Benchmark for K3VMo3O13·2H2O (C2/m)

Volume: experiment: 13.09 Å³/atom (293 K, diffraction) | calculated: DFT (r2SCAN) 13.12 Å³/atom